DFT results

PtSi2As4 (space group C2/m) was studied in r²SCAN+rVV10, where its theoretical E_gap equals 0.39 eV.
Within r2SCAN meta-GGA, AgRu2Ge (space group P1) is found to have a heat of formation of -0.07 eV per atom.
Within r²SCAN+U, Li2Fe3O5 (space group C2/m) is found to have a heat of formation of -1.83 eV per atom.
Mg2K2TeO6 (space group C2/m) was studied in AFQMC on cohesion (against r²SCAN), where its auxiliary-field quantum Monte Carlo correction to the cohesive energy equals -0.04 eV per atom.
IrCr8C7 (space group P-6m2) was studied in DFT (PBEsol), where its heat of formation equals -0.15 eV per atom.
HfFe2 (space group I4/mmm) was studied in r2SCAN meta-GGA, where its highest magnetic moment on any atom equals 2.66 Bohr magnetons, its magnetization equals 0.00 T, its modulus of the electron spin polarization P(EF) equals 0.00 % and its energy gain of the FM state over the most stable alternative spin configuration equals -9.5 meV per magnetic atom. As measured, HfFe2 (Fd-3m) has a saturation moment per atom of 1.12 μB (4.2 K, saturation magnetization).
Within r2SCAN meta-GGA, the (010) facet of Pd2Ni (space group Immm) is found to have a work function φ of 4.40 eV.
Sn3PbTe4 (space group Pm-3m) was studied in r²SCAN+rVV10, where its modulus of elasticity in shear equals 29 GPa and its elastic modulus equals 72 GPa.
ZrIn2BaSe6 (space group C2/m) was studied in r2SCAN meta-GGA, where its theoretical E_gap equals 1.11 eV.
TiSO4 (space group P-42m) was studied in r²SCAN+U+rVV10 (remark: the magnetic order is undecided), where its highest magnetic moment on any atom equals 0.39 Bohr magnetons, its magnetization equals 0.03 T and its energy gain of the FM state over the most stable alternative spin configuration equals 0.0 meV per magnetic atom.
Cu2NiIn (space group Pnma) was studied in r2SCAN meta-GGA, where its net magnetic moment μ equals 0.00 μB/atom.
The (0001) facet of FeNi2SbO6 (space group R3) was studied in r²SCAN+U, where its surface energy equals 1.06 J m⁻².
PdCu3O4 (space group Pmmm) was studied in r²SCAN+U, where its heat of formation equals -0.77 eV per atom.
Within r²SCAN+rVV10, Sb2SiTe5 (space group P-3) is found to have a ρ of 5.83 g/cm^3, an energy relative to the most stable decomposition products of 25 meV per atom, a cohesive energy per atom of 2.97 eV per atom and a density of states at the Fermi level of 0.28 per eV per atom.
Ga2Mn3CrHf6N2 (space group R-3m) was studied in r2SCAN meta-GGA, where its B0 equals 141 GPa.
Al5Ag2Li3S10 (space group Pc) was studied in r²SCANh, where its net magnetic moment μ equals 0.00 μB/atom.